{"formula": "L12 Pd3Sn", "xc": "PBEsol", "bulk modulus [GPa]": 179}
{"formula": "Ge1 Na1 Sb1", "sg": "P63mc, no. 186", "xc": "r2SCAN-L", "formation energy [eV per atom]": -0.3}
{"formula": "Co1 Nb2", "sg": "I4/mcm, no. 140", "case": "+3% biaxial strain in the (110) plane, other dimensions held", "xc": "r²SCAN", "lowest optical phonon at the zone centre (negative if imaginary) [cm⁻¹]": 114.8}
{"formula": "ZnGa2S2Te2", "sg": "P1", "xc": "r2SCAN+D3(BJ)-ATM", "hole mass (harmonic mean over directions) [m_e]": 0.560}
{"formula": "stannite Cu2MnSnSe4", "sg": "I-42m, no. 121", "case": "+1% biaxial strain in the (001) plane", "xc": "PBEsol", "lowest optical phonon at the zone centre (negative if imaginary) [cm⁻¹]": 53.91}
{"formula": "Au1 La1 O2 S1", "sg": "P21, no. 4", "case": "-3.6% biaxial strain in the (001) plane", "xc": "r²SCAN", "volume [Å³ per atom]": 19}
{"formula": "Ge1 O8 Zr3", "sg": "C2/m, no. 12", "xc": "PET-MAD-S 1.6 (machine-learned potential)", "volume [Å³ per atom]": 12, "observed": "Ge1 O8 Zr3 (I-42m): volume 10.91 Å³/atom (diffraction)"}
{"formula": "Nb3VSe10", "sg": "Pm", "xc": "rVV10", "remark": "without LO-TO splitting", "highest zone-center phonon [cm⁻¹]": 373}
{"formula": "ScGa2AlN4", "sg": "Cmmm", "case": "+1% biaxial strain in the (010) plane", "xc": "PBEsol", "lowest optical phonon at the zone centre (negative if imaginary) [cm⁻¹]": 132.9}
{"formula": "Cd4 Mg1 Se1 Te4", "sg": "Imm2, no. 44", "xc": "HSE06", "computed smallest direct gap [eV]": 1.670}
{"formula": "Ga2 S8 Zn5", "sg": "I-4m2, no. 119", "xc": "HISS", "computed smallest direct gap [eV]": 3.556}
{"formula": "Ag3 Zn4", "sg": "I4/mmm, no. 139", "xc": "PBEsol", "lowest optical phonon at the zone centre (negative if imaginary) [cm⁻¹]": 52.38}